Calculated properties

Nb$_2$MnSi$_6$ (C222) by PBEsol → atomic volume 13.6 Å³ per atom
manganese(II) sulfide (MnS) (R-3m), (0001) biaxial strain, ε = -0.8% by SevenNet-0 (machine-learned potential) → atomic volume 16.7 Å³ per atom [observed: unstrained MnS (F-43m): volume 21.95 Å³/atom (diffraction)]
Mg$_2$ZrTiS$_6$ (R3), -3% axial strain in the [11-20] direction by PET-OMAD-S (machine-learned potential) → atomic volume 19.4 Å³ per atom
NiAs-type niobium monosulfide (P6$_3$/mmc) by PW91 → atomic volume 16.0 Å³ per atom [observed: volume 15.42 Å³/atom (diffraction)]
Ta$_2$WMoC$_4$ (Amm2), (010) biaxial strain, ε = -3% by PET-OMat-S (machine-learned potential) → atomic volume 10.5 Å³ per atom
Cs2Zn3N2S (P6/mmm) by MACE-MPA-0 (machine-learned potential) → atomic volume 29.7 Å³ per atom
Hf$_3$SnO$_8$ (P-4m2), at a pressure of 4 GPa by r2SCAN → atomic volume 10.9 Å³ per atom
SnReO$_5$ (I4mm), at a pressure of 1.5 GPa by PET-OMat-S (machine-learned potential) → atomic volume 17.8 Å³ per atom
TiTa2 (Fd-3m) by r2SCAN (remark: doubtful) → atomic volume 19.0 Å³ per atom
Cd4SSeTe2 (P3m1) by PBE → atomic volume 32.0 Å³ per atom
BeCd$_2$ZnSe$_4$ (Pm), (100) biaxial strain, ε = -0.75% by revPBE → atomic volume 25.5 Å³ per atom
rock-salt ZrC (Fm-3m) by PBE → atomic volume 13.0 Å³ per atom [observed: volume 12.98 Å³/atom (298 K, diffraction)]
WMoSe$_2$Te$_2$ (P3m1) by rev-vdW-DF2 → atomic volume 22.9 Å³ per atom
greenockite (cadmium sulphide) by PBEsol → atomic volume 24.8 Å³ per atom [observed: volume 25.12 Å³/atom (diffraction)]
CrPtO$_2$ (C2/m), (010) biaxial strain, ε = -1% by CHGNet 0.3.0 (machine-learned potential) → atomic volume 11.7 Å³ per atom
HfTa$_4$W$_2$C$_7$ (R3m), (0001) biaxial strain, ε = +1.5% by PBEsol → atomic volume 11.1 Å³ per atom
VTaC$_2$ (P-6m2) by SevenNet-l3i5 (machine-learned potential) → atomic volume 12.2 Å³ per atom
ZrTaC2 (Pmm2) by PBE → atomic volume 12.6 Å³ per atom
half-Heusler TiPtSn (F-43m), +3% biaxial strain in the (001) plane by CHGNet 0.3.0 (machine-learned potential) → atomic volume 20.4 Å³ per atom [observed: unstrained TiPtSn (F-43m): volume 19.48 Å³/atom (diffraction)]
MoB (I41/amd), +2% biaxial strain in the (100) plane by PBEsol → atomic volume 10.5 Å³ per atom [observed: unstrained MoB (I41/amd): volume 10.23 Å³/atom (diffraction)]
In$_3$GaSe$_3$S (P3m1) by PBE+D3(BJ) → atomic volume 27.4 Å³ per atom
alpha-cesium chloride, (111) biaxial strain, ε = +0.75% by PBEsol → atomic volume 34.1 Å³ per atom [observed: unstrained CsCl (Pm-3m): volume 35.04 Å³/atom (diffraction)]
SnGeSb$_2$Te$_5$ (Cm) by LDA → atomic volume 30.8 Å³ per atom
GeSeO4 (P2/m), at 7.5 GPa by PET-OMat-S (machine-learned potential) → atomic volume 10.6 Å³ per atom